First-principles data

r2SCAN meta-GGA run on As1 Na3 S4 (Cmc21, #36) finished: calculated minimum direct band gap = 2.60 eV
HSE06 hybrid DFT run on B1 Cs1 N2 Na2 (I4/mmm, #139) finished: calculated minimum direct band gap = 3.74 eV
HSE06 hybrid DFT run on beta-GaO(OH) (Pmn21) finished: calculated minimum direct band gap = 5.30 eV [experiment: GaO(OH) (Pnma): band gap = 4.9 eV (nanostructure, UV-vis absorption)]
HSE06 hybrid DFT run on InTaOF4 (C2) finished: calculated minimum direct band gap = 4.17 eV, bandgap calculated with spin–orbit coupling (SOC) = 3.98 eV
HSE06 hybrid DFT run on Ba2 Mg2 O12 Sb2 W1 (P312, #149) finished: calculated minimum direct band gap = 4.22 eV
HSE06 hybrid DFT run on Ag2 O3 Se1 (P31m, #157) finished: calculated minimum direct band gap = 2.74 eV
HSE06 hybrid DFT run on K3Ag3Sb2 (R-3m) finished: calculated minimum direct band gap = 1.74 eV
HSE06 hybrid DFT run on Na1 O8 P2 Sb1 (C2/m, #12) finished: calculated minimum direct band gap = 4.73 eV
HSE06 hybrid DFT run on PbC4O4 (C2/m) finished: calculated minimum direct band gap = 3.23 eV
HSE06 hybrid DFT run on As2 Fe1 Rb1 Zn1 (I-4m2, #119) finished: calculated minimum direct band gap = 1.10 eV, ρ = 4.83 g/cm³
DFT (PBEsol) run on Ge1 Mg1 Na2 O4 (I-4, #82) finished: calculated minimum direct band gap = 3.54 eV
HSE06 hybrid DFT run on Cl1 F6 Li3 (Cmmm, #65) finished: calculated minimum direct band gap = 3.96 eV, ρ = 2.32 g/cm³, energy relative to competing phases = 166 meV/atom
HSE06 hybrid DFT run on Li2 O7 Si3 (Aem2, #39) finished: calculated minimum direct band gap = 7.30 eV
HSE06 hybrid DFT run on ordered AuBr0.5Cl0.5 (Pmma, #51) finished: calculated minimum direct band gap = 2.72 eV
HSE06 hybrid DFT run on Ruddlesden-Popper Ba2ZrO4 (I4/mmm, #139) finished: calculated minimum direct band gap = 4.79 eV
HSE06 hybrid DFT run on Bi1 La3 O8 Pb1 S3 (Cc, #9) finished: calculated minimum direct band gap = 1.44 eV
HSE06 hybrid DFT run on Ca1 F4 Tl2 (Pbca, #61) finished: calculated minimum direct band gap = 4.81 eV, bandgap calculated with spin–orbit coupling (SOC) = 4.61 eV
r2SCAN meta-GGA run on O7 Sn2 Ta2 (Fd-3m, #227) finished: calculated minimum direct band gap = 1.80 eV
HSE06 hybrid DFT run on ZnIr2Te4 (Fd-3m) finished: calculated minimum direct band gap = 1.40 eV
HSE06 hybrid DFT run on GeBr·H2O (Cm, #8) finished: calculated minimum direct band gap = 0.72 eV
HSE06 hybrid DFT run on LiCu3Se2 (C2/m) finished: calculated minimum direct band gap = 0.82 eV
HSE06 hybrid DFT run on ZrSn2O6 (Pnnm) finished: calculated minimum direct band gap = 3.61 eV
HSE06 hybrid DFT run on Ba2 Na10 O7 (P-3m1, #164) finished: calculated minimum direct band gap = 3.73 eV
r2SCAN meta-GGA run on Tl4GeO4 (I-4) finished: calculated minimum direct band gap = 2.48 eV
HSE06 hybrid DFT run on zinc-blende CoO (F-43m, #216) finished: calculated minimum direct band gap = 2.52 eV
r2SCAN meta-GGA run on 2H-YCuO2 (P63/mmc, #194) finished: calculated minimum direct band gap = 3.01 eV
HSE06 hybrid DFT run on Au3 Cu1 S2 (R-3m, #166) finished: calculated minimum direct band gap = 2.70 eV
r²SCAN+rVV10 run on B1 F1 Hg3 O3 (R3m, #160) finished: calculated minimum direct band gap = 1.56 eV
r2SCAN meta-GGA run on CdZn(SCN)4 (I-4) finished: calculated minimum direct band gap = 4.04 eV
HSE06 hybrid DFT run on type-a KCuF3 finished: calculated minimum direct band gap = 4.41 eV
HSE06 hybrid DFT run on NaAuI2 (R-3m) finished: calculated minimum direct band gap = 4.07 eV, ρ = 4.48 g/cm³, energy relative to competing phases = 29 meV/atom
HSE06 hybrid DFT run on antiperovskite K3OCl finished: calculated minimum direct band gap = 2.22 eV, ρ = 2.03 g/cm³, energy relative to competing phases = 20 meV/atom